Calculated properties

Task: estimate the r2SCAN result for Cu1 Fe1 S1 Se1 (P2).
Answer: atomic volume 20.2 Å³ per atom

Q: What does r2SCAN give for F6 Mn1 Si1 (R-3)?
A: The ρ_calc is 3.43 g/cc, the formation energy with respect to competing phases is -51 meV/atom and the cohesive energy Ec is 4.89 eV per atom.

Task: estimate the r2SCAN result for Cu1 F6 Pb1 (P-1).
Answer: magnetization M 0.12 μ_B/atom

Task: estimate the r2SCAN result for EuSbSiO6 (P312).
Answer: site magnetic moment (max.) 5.98 Bohr magnetons, μ0M 0.65 T and min(E_non-FM) − EFM 1 meV per magnetic atom

Q: What does r2SCAN give for La2Cu2O5 (P2/c)?
A: The largest altermagnetic band splitting is 0.30 eV, the average altermagnetic spin splitting is 0.104 eV and the energy by which the lowest altermagnetic ordering is favored over its best non-AM competitor is -13.6 meV per magnetic atom.

Q: What does r2SCANh give for Li1 Lu1 O8 W2 (P2/c)?
A: The magnetization M is 0.00 μ_B/atom.

Task: estimate the r2SCAN result for karrooite (MgTi2O5).
Answer: E_f -3.27 eV per atom
As measured, MgTi2O5 (Cmcm) has a formation enthalpy of -2509 kJ/mol (298 K, NIST-JANAF thermochemical tables).

Q: What does r2SCAN give for Cu3 I3 N2 (Pmma)?
A: The atomic volume is 25.9 Å³ per atom.